Computed values

## LiSrPrTeO6 [Cm]
HSE06 hybrid DFT results
remark: 4f levels left out
calculated least direct gap: 5.67 eV
calculated band gap with spin-orbit coupling: 5.58 eV

## Ga3O3(PO4) [R3m]
r2SCAN+rVV10 results
volume: 11 Å³ per atom
observed: volume = 10.98 Å³/atom (293 K, diffraction)

## K8Ag8Bi7RhCl40 [P-1]
HSEsol results
calculated band gap: 3.0 eV

## Mg2WPd9 [P4/mmm], (113) surface
r2SCAN meta-GGA results
surface energy: 1.6 J/m²

## CsY3Cu2Te6 [C2/m]
the study of doping limits (r2SCAN+rVV10, against HSE06's band edges) results
n-type doping limit below the conduction-band bottom: 0.36 eV
p-type doping limit above the valence-band top: 0.03 eV
lower doping limit: 0.03 eV

## Li3Cd3Sn [P6_3/m]
r2SCAN meta-GGA results
bulk modulus: 40 GPa

## BiRu2O6 [P-31m], (0001) surface
RPBE results
adsorption energy of H by RPBE: -0.81 eV
adsorption energy of CO by RPBE: -0.074 eV
adsorption energy of H less that of CO by RPBE: -0.73 eV

## Cu3NbTe2Se2 [Cmm2], (110)-oriented surface
the study of adsorption in HSE06 (starting from r2SCAN+rVV10's structures) results
adsorption energy of C by HSE06: 4.86 eV

## ordered Mg0.4Cd0.2Zn0.4Se [Imm2]
r2SCANh results
formation energy: -1.1 eV per atom

## Pb31VSe32 [Pm-3m]
r2SCAN+rVV10 results
remark: the magnetic order is undecided
largest atomic moment: 2.66 μB
magnetisation: 0.02 T
lead of parallel spins over the best other order: -1 meV per magnetic atom

## CdC2O2N2H6I2 [P-1], In on Cd's site
the study of a defect in HSE06 (with r2SCAN+rVV10's lattice and size correction) results
defect's acceptor level by HSE06, above the valence-band top: 2.28 eV
defect's deepest level by HSE06, from the nearer band edge: 1.87 eV
dopant donor level below the conduction-band bottom, by HSE06: 1.87 eV

## La5Mo2O12 [C2]
r2SCAN+U results
shear modulus: 51 GPa
Young's modulus: 135 GPa

## Ta54N [P-4m2], spin-paired calculation
r2SCAN meta-GGA results
volume: 18 Å³ per atom

## ordered BaHf0.5Ti0.5O3 [P4mm], (310)-oriented surface
r2SCAN meta-GGA results
surface energy: 1.4 J/m²

## Mn4Co8Ga3Si [R-3m]
r2SCAN meta-GGA results
shear modulus: 111 GPa
Young's modulus: 282 GPa

## antiperovskite Sr3SnO [Pm-3m]
HSE06 with spin-orbit coupling results
band gap by HSE06 with spin-orbit coupling: 0.00 eV
inversion energy by HSE06 (negative if inverted): 0.02 eV

## ordered Sc4.5Al1.5N [P4/mmm]
r2SCAN meta-GGA results
bulk modulus: 94 GPa

## Ag16Be8HfSi7Te32 [I-4]
HSEsol results
calculated band gap: 1.8 eV

## Cr8Hf7MoF48 [I4/mmm]
r2SCAN+U results
volume: 17 Å³ per atom

## double perovskite Ba2DySbO6
r2SCAN meta-GGA results
electronic permittivity by r2SCAN: 3.97

## Tb2CuGe4O12 [P-1]
HSE06 hybrid DFT results
remark: 4f levels left out
calculated band gap: 4.4 eV

## SrGa2S4 [Cccm]
r2SCAN meta-GGA results
volume: 24 Å³ per atom

## Sc16CrAl47 [I4/mmm]
r2SCAN meta-GGA results
formation energy: -0.5 eV per atom

## Y5Co2Te2 [Cmcm]
r2SCAN meta-GGA results
bulk modulus: 63 GPa